First-principles data

InBNSb (P3m1), +2.4% biaxial strain in the (0001) plane by PET-MAD-S 1.6 (machine-learned potential) -> average volume per atom 18.1 Å^3/atom
MnIn2F4 (No. 139) by r2SCAN+rVV10 -> average volume per atom 16.9 Å^3/atom
ordered TiGe0.25Si1.75 (No. 5), under uniaxial strain of +1% in the [001] direction by PET-OMat-S (machine-learned potential) -> average volume per atom 14.5 Å^3/atom
Ni3Co3FeMn (No. 115), biaxial ε_∥ = -1%, (001) plane by DFT-PBE -> average volume per atom 11.1 Å^3/atom
rhombohedral In2O3 by SevenNet-0 (machine-learned potential) -> average volume per atom 13.3 Å^3/atom [experiment: volume 12.61 Å³/atom (diffraction)]
InN, biaxial ε_∥ = +1.6%, (0001) plane by PET-OMat-S (machine-learned potential) -> average volume per atom 16.4 Å^3/atom [experiment: unstrained InN (P63mc): volume 15.39 Å³/atom (diffraction)]
ordered In0.8Ga0.2P (No. 44), under uniaxial strain of -1.5% in the [001] direction by PET-OMat-S (machine-learned potential) -> average volume per atom 25.1 Å^3/atom
infinite-layer CuCaO2 by DFT-PBE -> average volume per atom 12.0 Å^3/atom
ReMoS2Se2 (No. 187), under uniaxial strain of -1.5% in the [11-20] direction by PBE+D3(BJ) -> average volume per atom 17.8 Å^3/atom
Ti2WZrN4 (No. 164) by DFT-PBEsol -> average volume per atom 10.3 Å^3/atom
GaN (Fmm2) by rev-vdW-DF2 -> average volume per atom 13.8 Å^3/atom [experiment: GaN (P63mc): volume 11.52 Å³/atom (diffraction)]
NiAg2Ge2O6 (No. 43) by PBE+U -> average volume per atom 14.7 Å^3/atom